Ag5Pd5Sn2 (Pmmm, #47), Pmmm configuration, 67% heteroatomic pairs | vdW-DF3-opt2 (remark: doubtful: it includes the strain energy of another functional's geometry) | ΔE_f: -0.2 eV/atom
Ni2In3 (P-3m1, #164) | SCAN | DOS near E_F (about ±0.2 eV): 0.301 states/eV per atom
LiInO2 (R-3m) | DFT (PBEsol) (remark: doubtful: the cell is unstable against strain in DFT) | second-order elastic constant C11: 177.7 GPa | second-order elastic constant C12: 67.60 GPa | second-order elastic constant C13: 55.61 GPa | second-order elastic constant C33: 257.4 GPa | second-order elastic constant C44: -12.81 GPa
InYAl2N4 (P3m1, #156) | MACE-MPA-0 (machine-learned potential) | ΔE_f: -0.9 eV/atom
K4CdZnSn2 (C2/m, #12) | DFT (PBEsol) | bulk modulus: 16 GPa
CsAgBr2 (P4/nmm, #129) | WC | theoretical E_g (direct): 2.165 eV
Ni8N (P42/mnm, #136) | PET-OMat-S (machine-learned potential) | ΔE_f: 0.1 eV/atom
MoAu3 (R-3m, #166) | HSEsol | second-order elastic constant C33: 279.9 GPa | second-order elastic constant C44: 35.81 GPa | Poisson's ratio (Voigt–Reuss–Hill average): 0.425 | longitudinal sound speed in the polycrystalline material: 3.753 km/s | shear sound speed (polycrystalline): 1.359 km/s | Debye temperature from elastic constants: 181.0 K
ScIn2YN4 (Pmm2) | SOGGA | hole effective mass (harmonic mean over directions): 1.314 mₑ | Voigt–Reuss–Hill shear modulus: 36.86 GPa | Young's modulus E in the Hill approximation: 101.2 GPa | Poisson's ratio (Voigt–Reuss–Hill average): 0.373 | longitudinal sound speed in the polycrystalline material: 5.708 km/s
Pd3In7 (Im-3m) | DFT (PBEsol) | atomic volume: 21 Å^3/atom
rock-salt ZnTe (Fm-3m) | DFT (PBEsol) | density: 7.126 g/cm^3 | average distance from each atom to its closest neighbor: 2.822 Å | cell parameter a: 5.645 Å | shortest interatomic distance involving Zn: 2.822 Å [experimental value: ZnTe (cubic, F-43m): density 5.72 g/cm³ (298 K)]
ZrIr2Au (P4/mmm, #123) | LAK | DOS near E_F (about ±0.2 eV): 0.769 states/eV per atom | mean Fermi speed: 3.254 10⁵ m/s
Cd5Mg2Te7 (R3m, #160) | hybrid DFT (HSE06) | theoretical band gap: 1.9 eV
Hf2Pt2SSe7 (P3m1, #156) | DFT-LDA (remark: doubtful: it includes the strain energy of another functional's geometry) | ΔE_f: -0.9 eV/atom
Fe5Co2Ni (I4/mmm), +2% biaxial strain in the (001) plane, other dimensions held | DFT (r2SCAN) | DOS near E_F (about ±0.2 eV): 0.576 states/eV per atom | electron spin polarization in an energy window around E_F: -53.51 % | maximum atom-resolved spin moment: 3.035 μB | half-trace of the in-plane stress tensor (compression negative): 7.848 GPa
gamma′-trinickel aluminide, uniaxially strained by +0.8% along [111] | vdW-DF2 | DOS near E_F (about ±0.2 eV): 0.960 states/eV per atom | mean Fermi speed: 2.310 10⁵ m/s | electron spin polarization in an energy window around E_F: -44.72 % | maximum atom-resolved spin moment: 0.244 μB | ΔE vs. the undeformed cell: 0.563 meV/atom | uniaxial normal stress (compression negative): 1.879 GPa [experimental value: unstrained Ni3Al (cubic Cu3Au type (L1_2), Pm-3m): ordered moment 0.075 μB (for Ni, magnetisation)]
InAlCl6 (C2, #5), uniaxially strained by +1.5% along [100] | DD-PBE0 | theoretical band gap: 6.6 eV
MgTaPd2 (Cmmm, #65) | DFT (r2SCAN) | DOS near E_F (about ±0.2 eV): 0.622 states/eV per atom
MgPb4S5 (R-3m), -1% uniaxial strain along [11-20] | DFT (PBEsol) | ΔE vs. the undeformed cell: 0.507 meV/atom | uniaxial normal stress (compression negative): -0.642 GPa
Tl2HgSnS4 (C2), on the lattice of Cs2HgSnS4 | hybrid DFT (HSE06) (remark: doubtful) | average electron effective mass: 0.56 mₑ
BeHg4Se5 (I-4, #82) | PET-OMat-S (machine-learned potential) (remark: without LO-TO splitting) | highest optical phonon frequency at Γ: 421 cm⁻¹
SrAg3Al2 (P6/mmm, #191) | hybrid DFT (HSE06) | DOS near E_F (about ±0.2 eV): 0.357 states/eV per atom
MoZn6 (Fm-3m, #225) | DFT (PBEsol) | bulk modulus: 111 GPa
Sr2Cu2Al (R-3m, #166) | OFR2 | DOS near E_F (about ±0.2 eV): 0.693 states/eV per atom